Simulation summary

| compound | space group | system | measured | functional | result |
|---|---|---|---|---|---|
| WCr2B3 | C2/m | - | - | DFT-PBEsol | density of states within about 0.4 eV of the Fermi level 0.622 states/eV per atom; energy relative to the Amm2 order 9.085 meV/atom |
| NdNiPdAl3 | P63/mmc | -1% biaxial strain parallel to (0001) | - | DFT-PBEsol | largest spin moment on one atom 3.002 μB; mean in-plane stress, positive in tension -2.081 GPa |
| cubic PbTiO3 | Pm-3m | under an applied pressure of 2.5 GPa | PbTiO3 (P4mm) at ambient pressure: volume 12.63 Å³/atom (diffraction) | DFT (LDA) | volume 11.6 Å³/atom |
| InGa3As4 | P-43m | - | - | r2SCAN+D4 | volume 23.8 Å³/atom |